We ran DFT (PBE) on MnCs3S4 [#114] and found that its net magnetization is 0.00 μB per atom.

When Na2CoCl4 [Pnma] is calculated with r²SCAN+U (remark: the magnetic order is undecided), the net magnetization is 0.00 μB per atom.

We ran r2SCAN meta-GGA on CdLi2SiO4 [#121] and found that its net magnetization is 0.00 μB per atom.

We ran r2SCAN meta-GGA on Y4Ce3O12 [#2] and found that its net magnetization is 0.00 μB per atom.

We ran r²SCAN+U on VFeO4 [#14] and found that its net magnetization is 0.00 μB per atom.

When Eu3SBr4 [#38] is calculated with r²SCAN+rVV10, the net magnetization is 2.62 μB per atom.

When AlIr2LaSi [#107] is calculated with DFT (PBE), the net magnetization is 0.00 μB per atom.

When chalcopyrite CuTlTe2 is calculated with r2SCAN meta-GGA, the net magnetization is 0.00 μB per atom.

When CdPtLi4Ge2 [#160] is calculated with r2SCAN meta-GGA, the net magnetization is 0.00 μB per atom.

We ran r2SCAN meta-GGA on Rb2SF6 [#160] and found that its net magnetization is 0.00 μB per atom.

We ran r2SCAN meta-GGA on Zn4Pt2Nd [#136] (remark: 4f moments left out) and found that its net magnetization is 0.00 μB per atom.

We ran r2SCAN meta-GGA on monoclinic V2CoO6 (remark: the magnetic order is undecided) and found that its net magnetization is 0.00 μB per atom. Experiment gives V2CoO6 (C2/m) a saturation moment per atom of 0.5 μB (powder, in a saturating field, 2 K, SQUID-VSM).

When Mn2IBr2F [#8] is calculated with r²SCAN+rVV10, the net magnetization is 0.00 μB per atom.

We ran r²SCAN+U on Ga2VO8P [#5] and found that its net magnetization is 0.00 μB per atom.

When NbTlSe3 [#36] is calculated with r2SCAN meta-GGA, the net magnetization is 0.00 μB per atom.

When Rh2Ra7O11 [#139] is calculated with r2SCAN meta-GGA (remark: the magnetic order is undecided), the net magnetization is 0.00 μB per atom.

When Bi3Se4Br [#12] is calculated with r²SCAN+rVV10, the net magnetization is 0.00 μB per atom.

We ran r2SCAN meta-GGA on FeS [#186] and found that its net magnetization is 0.00 μB per atom.

We ran r2SCAN meta-GGA on Sr4Fe3CrO8 [I4/mmm] and found that its net magnetization is 0.00 μB per atom.

We ran r2SCAN meta-GGA on Be4MnZr [#216] and found that its net magnetization is 0.17 μB per atom.

We ran r²SCAN+rVV10 on CdRbSb [#187] and found that its net magnetization is 0.00 μB per atom.

When AuLiO2 [#12] is calculated with DFT (PBEsol), the net magnetization is 0.00 μB per atom.

We ran HSEsol on pseudocubic In2CdSe4 and found that its net magnetization is 0.00 μB per atom.

When Tl3SF [#62] is calculated with r²SCAN+rVV10, the net magnetization is 0.00 μB per atom.